Simulation summary

When cubic GeTe (Fm-3m) is calculated with PET-MAD-S 1.6 (machine-learned potential), the volume per atom is 26.7 Å3/atom. In the lab, it shows a volume of 27.27 Å³/atom (diffraction).

When RbNiHfF7 (Cmcm) is calculated with r2SCAN meta-GGA, the net magnetization is 0.20 Bohr magnetons per atom.